DFT results

PBEsol run on intermetallic MgZr3 in Fmmm, #69 finished: theoretical energy gap = 0.00 eV
HISS run on Pd4InGaAl4 in C2/m, at 9 GPa finished: theoretical energy gap = 0.00 eV
CAM-B3LYP run on francium sodium telluride (FrNaTe) in P4/nmm, #129 finished: theoretical energy gap = 4.90 eV
BLYP run on zirconium niobium oxide (ZrNb3O6) in R-3, #148 finished: theoretical energy gap = 0.99 eV
evGW0@r2SCAN run on Ba4Se2BrCl3 in Cm, #8, on the lattice of Sr4Se2BrCl3 finished: theoretical energy gap = 4.68 eV
PBEsol run on intermetallic TaPt2 in Cmcm, #63 finished: theoretical energy gap = 0.00 eV
revTPSS run on V2CuSi in P4/mmm finished: theoretical energy gap = 0.00 eV
HSE06+D3(BJ) run on indium telluride (In2Te5) in C2/m, #12 finished: theoretical energy gap = 0.90 eV
PBEsol run on BeNaAgSiSe4 in I-4, -1.6% uniaxial strain along [110] finished: theoretical energy gap = 1.49 eV
r²SCAN run on Ti4ZnInO2 in P-6m2, +2.4% biaxial strain in the (10-10) plane finished: theoretical energy gap = 0.00 eV
HSE06 run on pyrite-type GeN2, at 20 GPa finished: theoretical energy gap = 4.59 eV
HSE06 run on rubidium silver yttrium chloride (RbAg2YCl6) in R-3, #148, on the lattice of KAg2YCl6 finished: theoretical energy gap = 4.73 eV
AM05 run on CaPtSiGe2 in I4mm finished: theoretical energy gap = 0.00 eV
HLE17 run on ordered GeSe0.5Te0.5 in R3m, #160, +3% uniaxial strain along [1-100] finished: theoretical energy gap = 0.86 eV
r²SCAN run on gallium scandium aluminum nitride (Ga2Sc2AlN5) in R3m, #160, at 12 GPa finished: theoretical energy gap = 1.12 eV
HSE06 run on 21R-SiC in R3m, +3.6% uniaxial strain along [1-100], other dimensions held finished: theoretical energy gap = 2.52 eV [experimental value: unstrained SiC (21-layer polytype, R3m): band gap = 2.85 eV (optical)]
LDA run on lithium rhodium selenide (LiRhSe2) in R-3m, #166 finished: theoretical energy gap = 0.54 eV
TASK run on Be2Cd2S3Se in P3m1 finished: theoretical energy gap = 2.46 eV
HISS run on Hg2BeSSe2 in P3m1, #156 finished: theoretical energy gap = 0.82 eV
GW (G0W0 from HSE06) run on AgHg2AlSe4 in I-42m finished: theoretical energy gap = 1.15 eV
PBEsol run on Lu2SiSe in R-3m finished: theoretical energy gap = 0.00 eV
HSE06 run on intermetallic Hf5Pt3 in P-4m2, #115, on the lattice of Ti5Pt3 finished: theoretical energy gap = 0.00 eV
GW (G0W0 from r2SCAN) run on Rb3Al2GaBi3H3 in R3, +3% uniaxial strain along [1-100], other dimensions held finished: theoretical energy gap = 0.79 eV
HSE06 run on ZrWS3Te in P3m1 finished: theoretical energy gap = 0.00 eV